DFT results

Compound & Symmetry & Case & Functional & Result & expt. \\
\hline
monoclinic Na$_{2}$NiSnO$_{4}$ & P2/m, #10 & ion: O, by: vacancy, directions: 1 & r2SCAN+U (on a learned potential's structures, which DFT didn't relax again where its forces were small, with any size correction from that potential's own relaxations) & O vacancy migration barrier along the lowest-energy path 1.83 eV & - \\
CaCrO4 & I41/amd & - & r2SCAN & mean atomic volume 14 Å3/atom & volume = 13.89 Å³/atom (diffraction) \\
K3Au5In & Imma & - & r2SCAN & ρ 8.65 g/cm^3; decomposition energy ΔE$_{d}$ (compound minus competing phases) -3 meV/atom; cohesive energy E$_{c}$ 2.83 eV/atom; N(E$_{F}$) 0.28 per eV per atom & - \\
orthorhombic Mn$_{5}$B$_{6}$ & Cmmm, #65 & - & r2SCAN & equilibrium crystal shape (ECS) elongation 1.02; Wulff shape flatness 1.01; weighted surface energy of the Wulff shape 2.351 J m-2; energy of formation of a 5 nm nanocrystal -0.255 eV/atom & - \\